With PBE0, we obtain for the (110) facet of CsLiCrO4 (lithium cesium chromate) [No. 216] (5.8 Å thin film) (remark: doubtful) a computed bandgap of 5.16 eV.
With LDA, we obtain for ScInSi2O7 [No. 5] a computed bandgap of 3.58 eV.
Calculations on Cd2TeS [No. 115] with PBE0@PBE yield a computed bandgap of 2.02 eV.
With HSE06@PBE, we obtain for the (010) facet of Ge5S2Te3 [No. 8] (4.0 Å thin film) a computed bandgap of 2.00 eV.
With LDA, we obtain for Sn3SiO8 [No. 65] a computed bandgap of 1.48 eV.
With PBE, we obtain for a sheet of Sc2Sb2S3Te3 a computed bandgap of 0.82 eV.
With WC, we obtain for the (001) facet of face-centered cubic elemental rhodium (23.0 Å thin film) a computed bandgap of 0.00 eV. Measurements on bulk Rh (Fm-3m) find a band gap of 0 eV (a metal, no gap).
Calculations on the (0001) facet of corundum-type diindium trioxide [No. 167] (9.7 Å thin film) with HSE06 yield a computed bandgap of 2.87 eV. Experiment gives bulk In2O3 (corundum type, R-3c) a band gap of 3.0 eV (approximate).
With vdW-DF-cx, we obtain for the (110) surface of AgPS3 [C2/m] (17.0 Å film) a computed bandgap of 1.45 eV.
With PBE, we obtain for the (11-20) facet of Ga5P2As3 [No. 160] (7.9 Å thin film) a computed bandgap of 1.07 eV. Measurements on bulk GaAs0.6P0.4 (alloy, F-43m) find a band gap of 1.91 eV (300 K).
Calculations on the (001) facet of pyrite-type palladium difluoride (7.9 Å thin film) with PBEsol (remark: doubtful: the cells may differ in a second way, such as a distortion that only some of them made, so their differences needn't come from the stated change) yield a computed bandgap of 0.37 eV.
Calculations on the (010) facet of pyrite-type palladium diselenide (6.3 Å thin film) with PBE yield a computed bandgap of 0.00 eV. Measurements on bulk PdSe2 (Pbca) find a band gap of 0.4 eV (powder, resistivity).
Calculations on W2SSe3 [No. 10] with GLLB-SC yield a computed bandgap of 1.27 eV.
Calculations on ferroelectric lithium metatantalate [No. 161] with PBEsol yield a computed bandgap of 3.75 eV. In experiments on LiTaO3 (R3c), the band gap is 4.6 eV.
With HSE06, we obtain for the (11-20) facet of B2NP [No. 160] (7.2 Å thin film) a computed bandgap of 1.16 eV.
Calculations on the (100) facet of ThRu2Ge2 [No. 139] (6.4 Å thin film) with r²SCAN yield a computed bandgap of 0.00 eV.